Calculated properties

Q: What does rigid-ion Morse (force field) give for Ti2ZrBa3O9 in Amm2 ((100)-plane biaxial strain: +3%)?
A: The volume is 14.0 Å³ per atom.

Q: What does PET-OMat-S (machine-learned potential) give for ordered Sn0.0625Ge0.9375 in P3m1?
A: The formation energy is 0.02 eV per atom.

Q: What does PET-OMat-S (machine-learned potential) give for ordered InP0.75As0.25 in Cm?
A: The elastic Debye temperature is 273.9 K.

Task: estimate the r2SCAN+rVV10 result for Be3MgO4 in I-42m.
Answer: elastic constant C33 250.2 GPa, elastic constant C44 153.8 GPa, Poisson's ratio (Hill average) 0.269, longitudinal speed of sound in a polycrystal 10.54 km/s, transverse speed of sound in a polycrystal 5.925 km/s and elastic Debye temperature 986.0 K

Q: What does PBE give for ordered Mg0.4Hg0.2Zn0.4Te in Cm (R3m ordering, 0% unlike pairs)?
A: The calculated band gap is 0.53 eV.

Task: estimate the PBEsol result for CrMoGe2S2 in P2/m (remark: not the ground state).
Answer: volume 17.1 Å³ per atom

Task: estimate the r2SCAN result for ordered Zr0.8Hf0.2Se2 in Immm.
Answer: density of states within about 0.4 eV of the Fermi level 0.476 states/eV per atom

Task: estimate the PBE result for In6N5Sb in Cm.
Answer: volume 18.7 Å³ per atom

Task: estimate the MACE-MPA-0+D3(BJ) (machine-learned potential) result for cubic ZrBaO3 in Pm-3m (+2% biaxial strain parallel to (110), zero out-of-plane strain).
Answer: energy relative to the unstrained cell 13.16 meV/atom and mean in-plane stress, positive in tension 6.603 GPa

Q: What does r2SCAN give for SnAg3 in P-6m2 (at p = 5 GPa)?
A: The density of states within about 0.2 eV of the Fermi level is 0.250 states/eV per atom and the mean Fermi velocity is 13.07 10⁵ m/s.

Q: What does PBE give for ordered In0.5Ga0.25Al0.25Sb in Fmm2 ((001)-plane biaxial strain: +0.75%)?
A: The energy relative to the unstrained cell is 0.609 meV/atom and the mean in-plane stress, positive in tension is 0.441 GPa.

Task: estimate the rVV10 result for PtTiMo2Te8 in Pmm2.
Answer: volume 27.0 Å³ per atom

Task: estimate the PBEsol result for ordered Hf0.5Zr0.5Ge2SiO8 in C2/m ((001)-plane biaxial strain: -1.5%).
Answer: energy relative to the unstrained cell 5.307 meV/atom and mean in-plane stress, positive in tension -5.537 GPa

Task: estimate the PET-OMat-S (machine-learned potential) result for Co3GeSnS2 in R-3m (-0.5% biaxial strain in the (0001) plane).
Answer: energy relative to the unstrained cell 0.432 meV/atom and mean in-plane stress, positive in tension -0.941 GPa

Q: What does PBE give for TaSbS5 in Pm (remark: doubtful)?
A: The mean electron effective mass is 1.23 electron masses.

Q: What does optB88-vdW give for WTaSe4 in C2/m (+1% [001] uniaxial strain)?
A: The calculated band gap is 0.00 eV.

Q: What does r2SCAN give for B2SbAs in R3m?
A: The density is 5.682 g/cm³, the mean distance to the nearest neighbour is 2.131 Å, the lattice constant a is 3.560 Å, the lattice constant c is 34.88 Å and the mean distance from the Sb site to its 4 nearest neighbours is 2.226 Å.

Q: What does PBE give for ordered Sn0.25Si0.75 in R3m?
A: The density is 3.514 g/cm³, the mean distance to the nearest neighbour is 2.430 Å, the lattice constant a is 4.071 Å, the lattice constant c is 20.05 Å and the mean distance from the Sn site to its 4 nearest neighbours is 2.567 Å.

Q: What does PBE give for L10 CuAu (+2% biaxial strain parallel to (001), zero out-of-plane strain) (remark: doubtful: the k-mesh, or the interpolation on it, may be too coarse)?
A: The longest distance from Cu to its first shell of neighbours is 2.958 Å.

Task: estimate the PBE result for ordered In0.5Ga0.5S0.5Te0.5 in Pm ((001)-plane biaxial strain: +1.6%) (remark: doubtful: the k-points may have missed a band edge, or a crossing of bands).
Answer: mean electron effective mass 0.37 electron masses

Task: estimate the PBEsol result for SnIn4Ag5 in Cm ((010)-plane biaxial strain: +1%) (remark: doubtful).
Answer: energy relative to the unstrained cell 0.950 meV/atom

Task: estimate the PET-MAD-S 1.6 (machine-learned potential) result for ordered ZnTe0.5Se0.5 in P-4m2 (+1% biaxial strain parallel to (100), zero out-of-plane strain).
Answer: energy relative to the unstrained cell 1.929 meV/atom and mean in-plane stress, positive in tension 1.191 GPa

Q: What does PBEsol give for TiO2 in Pnma?
A: The lattice constant a is 5.909 Å, the lattice constant b is 3.719 Å, the lattice constant c is 9.033 Å, the density is 2.672 g/cm³, the mean distance to the nearest neighbour is 1.825 Å and the shortest distance from Ti to its first shell of neighbours is 1.771 Å.
When TiO2 (rutile, P42/mnm) is measured, the density is 4.3 g/cm³ (specific gravity).

Q: What does r2SCAN give for delafossite TaCuN2 in R-3m ((10-10)-plane biaxial strain: +0.8%)?
A: The calculated band gap is 0.74 eV.
Experimentally, unstrained TaCuN2 (R-3m) has an optical gap of 1.5 eV (powder, diffuse reflectance).